Task: estimate the DFT (PBE) result for MnTi2O4 in Imm2.
Answer: net moment 0.11 μB per atom

Task: estimate the DFT (PBE) result for a two-dimensional structure of VNbS₄.
Answer: net moment 0.29 μB per atom

Q: What does DFT (LDA) give for rutile VO₂ (+1% axial strain in the [100] direction)?
A: The net moment is 0.28 μB per atom.

Task: estimate the DFT (r2SCAN) result for cubic Ni₄N in Pm3̄m, cubic (under biaxial strain of +1% in the (110) plane, other dimensions fixed).
Answer: net moment 0.40 μB per atom

Q: What does DFT (PBE) give for tetragonal CaRuO₃ in I4/mcm, tetragonal?
A: The net moment is 0.37 μB per atom.

Q: What does DFT (PBEsol) give for monoclinic InCrV₂O₈ in C2/m, monoclinic ((001) in-plane biaxial strain of -1%)?
A: The net moment is 0.25 μB per atom.

Task: estimate the LAK result for tetragonal Fe₃PtNi₂ in P4/mmm, tetragonal (keeping the Fe₃PtPd₂ lattice).
Answer: net moment 1.90 μB per atom

Task: estimate the revPBE result for hexagonal ordered MnSe₀.₅Te₀.₅ in P6̄m2, hexagonal ((112̄0) in-plane biaxial strain of +1%).
Answer: net moment 0.00 μB per atom

Task: estimate the DFT (PBE) result for cubic Sm₂Hf₂O₇ in Fd3̄m, cubic.
Answer: net moment 0.91 μB per atom

Task: estimate the LAK result for tetragonal Mn₂GaAlSn₂ in P4mm, tetragonal (magnetic moments reversed on every other (110) plane).
Answer: net moment 0.00 μB per atom

Q: What does WC give for a sheet of MnBi2Te4 (+6% biaxial strain in its plane)?
A: The net moment is 0.71 μB per atom.

Task: estimate the revTPSS result for FeCoNi in P2/m (+1.6% uniaxial strain along [001]).
Answer: net moment 1.70 μB per atom
In experiments on unstrained Fe0.3333Co0.3333Ni0.3333 (alloy, Fm-3m), the saturation moment per atom is 1.7 μB (5 K, SQUID magnetometry).